{"compound": "ordered KTa0.5Nb0.5O3", "space_group": "R3m", "method": "PET-OMat-S (machine-learned potential)", "V/N [A^3/atom]": 13.4}
{"compound": "Ge4HfO16Si2Sn", "space_group": "C2/m", "method": "PBEsol", "V/N [A^3/atom]": 9.7}
{"compound": "TaNbMoP3", "space_group": "R3", "system": "-0.8% biaxial strain in the (10-10) plane", "method": "SevenNet-0 (machine-learned potential)", "V/N [A^3/atom]": 15.4}
{"compound": "NaO3Ta", "space_group": "Pnma", "method": "PBEsol", "V/N [A^3/atom]": 12.9, "experiment": "volume 12.54 Å³/atom (diffraction)"}
{"compound": "GePdPt", "space_group": "Pm", "system": "+0.8% biaxial strain in the (010) plane", "method": "PBE", "V/N [A^3/atom]": 15.6}
{"compound": "SnTi3", "space_group": "Pm-3m", "system": "+1.5% uniaxial strain along [001]", "method": "SevenNet-l3i5 (machine-learned potential)", "V/N [A^3/atom]": 18.1}
{"compound": "antifluorite Na2O", "system": "+2.4% biaxial strain in the (110) plane", "method": "PET-OMat-S (machine-learned potential)", "V/N [A^3/atom]": 15.0, "experiment": "unstrained Na2O (Fm-3m): volume 14.25 Å³/atom (diffraction)"}
{"compound": "Zn2SnSiO6", "space_group": "R3", "method": "MACE-MPA-0 (machine-learned potential)", "V/N [A^3/atom]": 10.6}
{"compound": "ordered Zr0.25Ti0.75O2", "space_group": "C222", "system": "+1.5% uniaxial strain along [001]", "method": "PET-OMat-S (machine-learned potential)", "V/N [A^3/atom]": 12.5}
{"compound": "CuGeO2", "space_group": "P4/nmm", "system": "at 7.5 GPa", "method": "PBEsol+U", "V/N [A^3/atom]": 12.8}
{"compound": "Ge3Sn", "space_group": "P-3m1", "system": "+1.6% biaxial strain in the (0001) plane", "method": "SevenNet-l3i5 (machine-learned potential)", "V/N [A^3/atom]": 27.1}
{"compound": "ordered Si0.5Ge0.5", "space_group": "P-6m2", "system": "+1.6% uniaxial strain along [11-20]", "method": "Tersoff (force field)", "V/N [A^3/atom]": 21.5}
{"compound": "AuC2CrO6", "space_group": "R-3", "method": "LDA", "V/N [A^3/atom]": 10.2}
{"compound": "27R-CSi", "method": "Tersoff (force field)", "V/N [A^3/atom]": 9.8, "experiment": "volume 10.34 Å³/atom (27-layer polytype, diffraction)"}
{"compound": "HfZr2TiO8", "space_group": "Pm", "system": "+2.4% uniaxial strain along [100]", "method": "PBEsol", "V/N [A^3/atom]": 19.8}
{"compound": "AlO3Sc", "space_group": "R32", "method": "PBEsol", "V/N [A^3/atom]": 10.0, "experiment": "AlO3Sc (Pnma): volume 9.30 Å³/atom (293 K, diffraction)"}
{"compound": "NbO6V2", "space_group": "P-3m1", "method": "PBE", "V/N [A^3/atom]": 9.6}
{"compound": "α-Zr", "space_group": "P63/mmc", "method": "r2SCAN", "V/N [A^3/atom]": 23.5, "experiment": "volume 23.28 Å³/atom (diffraction)"}
{"compound": "GeO4Zr", "space_group": "Pmn21", "method": "r2SCAN", "V/N [A^3/atom]": 11.1, "experiment": "GeO4Zr (I41/a): volume 10.41 Å³/atom (diffraction)"}
{"compound": "HfSe2", "space_group": "P21/c", "system": "+2% biaxial strain in the (100) plane", "method": "PBE", "V/N [A^3/atom]": 24.4}
{"compound": "CoCuNiRu", "space_group": "F-43m", "method": "PET-OMat-S (machine-learned potential)", "V/N [A^3/atom]": 12.0}
{"compound": "O4SiZr", "space_group": "Imm2", "method": "PBEsol", "V/N [A^3/atom]": 23.9, "experiment": "O4SiZr (I41/amd): volume 10.99 Å³/atom (diffraction)"}
{"compound": "BiCuNiSn", "space_group": "Pmm2", "method": "PET-OMat-S (machine-learned potential)", "V/N [A^3/atom]": 19.5}
{"compound": "BN", "space_group": "Fmm2", "method": "LDA", "V/N [A^3/atom]": 8.8, "experiment": "BN (F-43m): volume 5.91 Å³/atom (diffraction)"}